Calculated properties

At the HSE level, hexagonal MoB₂ (molybdenum boride) (space group P6₃/mmc) (same cell size and shape as CrB₂) shows a mean density of states in a window of roughly ±0.4 eV centred on EF of 0.163 states/eV per atom.

According to rVV10, HBr phase III (space group Cmc2₁) (under an applied pressure of 1 GPa) has an average volume per atom of 19.6 Å³/atom. When HBr (Cmc21) at ambient pressure is measured, the volume is 23.36 Å³/atom (diffraction).

According to r²SCAN+D3(BJ), CuNbO3 (space group C2/m) has an E_f of -2.12 eV atom⁻¹.

At the OFR2 level, BaRuAs (space group P4/nmm) shows a mean density of states in a window of roughly ±0.2 eV centred on EF of 0.674 states/eV per atom.

According to rVV10, hexagonal PbSTe (space group P6₃mc) (same cell size and shape as SnSTe) has a mean density of states in a window of roughly ±0.2 eV centred on EF of 0.898 states/eV per atom.

At the r²SCAN+rVV10 level, trigonal Pt₂SSe₂Te (space group P3m1) shows a lowest Γ-point phonon frequency excluding acoustic modes (imaginary reported as negative) of 24.58 cm⁻¹.

According to PET-OMat-S (machine-learned potential), tetragonal Al₂CO (space group P4̄m2) has a polycrystalline shear modulus in the Voigt-Reuss-Hill approximation of 102.3 GPa, a Hill-averaged Young's modulus of 250.0 GPa, an energy relative to the R3̄m phase of -8.98 meV atom⁻¹, a ν_VRH of 0.222, a polycrystalline longitudinal sound velocity of 9.757 km s⁻¹ and a transverse wave speed cT in a polycrystalline solid of 5.831 km s⁻¹.

According to GGA-PBEsol, rhombohedral In₄Al₃As₂Bi₅ (space group R3m) has an average volume per atom of 32.5 Å³/atom.

At the Stillinger-Weber (force field) level, tetragonal Hg₄CdSe₂Te₃ (space group I4̄m2) shows a lowest Γ-point phonon frequency excluding acoustic modes (imaginary reported as negative) of 31.93 cm⁻¹.

At the r²SCAN+SOC level, orthorhombic intermetallic Ta₂Al (space group Fmmm) shows an average volume per atom of 17.2 Å³/atom.

At the HSE level, Rb2PdCl4 (space group P4/mmm) shows a calculated smallest direct gap of 3.322 eV.

At the AK13 level, tetragonal Al₄GeAs₂Se (space group I4̄2m) (remark: doubtful) shows a hole effective mass (harmonic mean over directions) of 0.394 m_e.

At the rVV10 level, monoclinic Sc₂SSeTe (space group P2₁/m) shows an electron band mass of 0.73 m_e.

At the r²SCAN+D3(BJ) level, orthorhombic HRhS₂ (space group Pmn2₁) shows an a-axis length of 3.540 angstrom, a b of 7.634 angstrom, a lattice parameter c of 4.627 angstrom, a theoretical density of 4.463 g/cc and an average nearest-neighbor distance ⟨dNN⟩ of 1.846 angstrom.

According to PBEsol+U, orthorhombic HfBa₂OS₃ (space group Immm) has a bulk modulus B0 of 76 GPa.

At the r²SCAN level, monoclinic HfPb₂GeN₄ (space group Cm) (remark: doubtful: two programs disagree under PBEsol) shows an E_f of -0.39 eV atom⁻¹.